First-principles data

compound	symmetry	case	method	remark	result	measured
RbGaH4	F-43m	ε_biax = +0.5% in the (111) plane	r2SCAN	-	lattice constant a 7.565 Å; density 2.443 g/cm³; mean distance to the nearest neighbour 1.841 Å; shortest distance from Rb to its first shell of neighbours 3.139 Å; longest distance from Rb to its first shell of neighbours 3.153 Å; strain normal to the (111) plane -0.389 %	-
ScRh3	P6_3/mmc	-	r2SCAN	-	lattice constant a 5.555 Å; lattice constant c 4.451 Å; density 9.876 g/cm³; mean distance to the nearest neighbour 2.732 Å	-
Ga2Se3	I41md	-1.2% biaxial strain in the (001) plane	r2SCAN	-	lattice constant a 7.036 Å; lattice constant c 11.16 Å; density 4.522 g/cm³; mean distance to the nearest neighbour 2.377 Å; shortest distance from Se to its first shell of neighbours 2.350 Å; longest distance from Se to its first shell of neighbours 2.463 Å	-
Ge3TaC	Pm-3m	-	r2SCAN	-	lattice constant a 4.237 Å; density 8.972 g/cm³; mean distance to the nearest neighbour 2.294 Å; mean distance from Ge to its 2 nearest neighbours 2.118 Å	-
BeZnSeTe	P3m1	1 GPa	r2SCAN	-	lattice constant a 3.973 Å; lattice constant c 6.541 Å; density 5.216 g/cm³; mean distance to the nearest neighbour 2.336 Å; shortest distance from Te to its first shell of neighbours 2.443 Å; longest distance from Te to its first shell of neighbours 2.617 Å	-
HfTi2Te6	P-31m	ε_biax = -2% in the (0001) plane	r2SCAN+D3(BJ)	-	lattice constant a 6.536 Å; lattice constant c 6.720 Å; density 6.946 g/cm³; mean distance to the nearest neighbour 2.775 Å; shortest distance from Hf to its first shell of neighbours 2.833 Å; longest distance from Hf to its first shell of neighbours 2.833 Å	-
Cu2Al2SeS3	C2	+2% uniaxial deformation along [010]	HSE06	-	lattice constant a 11.79 Å; lattice constant b 5.515 Å; lattice constant c 5.386 Å; density 3.783 g/cm³; mean distance to the nearest neighbour 2.299 Å; shortest distance from Se to its first shell of neighbours 2.382 Å	-
TiAg2	P6/mmm	-	r2SCAN	-	lattice constant a 4.663 Å; lattice constant c 2.705 Å; density 8.595 g/cm³; mean distance to the nearest neighbour 2.696 Å	-
CuSnBi	P6_3mc	1 GPa	r2SCAN	-	lattice constant a 4.317 Å; lattice constant c 9.033 Å; density 8.911 g/cm³; mean distance to the nearest neighbour 2.701 Å; shortest distance from Cu to its first shell of neighbours 2.645 Å; longest distance from Cu to its first shell of neighbours 3.212 Å	-
TiSi2-type RuAl2	-	ε_biax = -3% in the (001) plane	r2SCAN	-	lattice constant a 4.565 Å; lattice constant b 7.740 Å; lattice constant c 8.916 Å; density 6.537 g/cm³; mean distance to the nearest neighbour 2.559 Å; shortest distance from Ru to its first shell of neighbours 2.559 Å	RuAl2 (Fddd): a = 4.716, b = 8.011, c = 8.788 Å (powder, X-ray Rietveld refinement, on the paper's own axes); unstrained RuAl2 (Fddd): density 6.206 g/cm³ (X-ray)
MgHgS2	R-3m	-	PBEsol	-	lattice constant a 3.935 Å; lattice constant c 21.33 Å; density 5.035 g/cm³; mean distance to the nearest neighbour 2.379 Å	-
R-niobium(V) oxide	-	-1% uniaxial deformation along [010]	r2SCAN	-	lattice constant a 12.96 Å; lattice constant b 3.785 Å; lattice constant c 3.985 Å; density 4.514 g/cm³; mean distance to the nearest neighbour 1.851 Å; shortest distance from Nb to its first shell of neighbours 1.774 Å	unstrained Nb2O5 (phase not stated): density 4.47 g/cm³
MgCd5Se2Te4	P3m1	-	r2SCAN	-	lattice constant a 4.528 Å; lattice constant c 22.18 Å; density 5.292 g/cm³; mean distance to the nearest neighbour 2.747 Å	-
H3BOF4	P-1	-	r2SCAN+D3(BJ)	doubtful: two programs disagree under rVV10	lattice constant a 4.456 Å	a = 4.758, b = 6.047, c = 6.352 Å (on the paper's own axes)
RaBe2P2	I4/mmm	-	HSE06	-	lattice constant a 3.779 Å; lattice constant c 13.05 Å; density 5.452 g/cm³; mean distance to the nearest neighbour 2.473 Å; mean distance from P to its 4 nearest neighbours 2.251 Å	-
Lu2BiTe	C2/m	-	r2SCAN	-	lattice constant a 7.508 Å; lattice constant b 4.333 Å; lattice constant c 7.458 Å; density 9.972 g/cm³; mean distance to the nearest neighbour 3.053 Å; mean distance from Lu to its 6 nearest neighbours 3.057 Å	-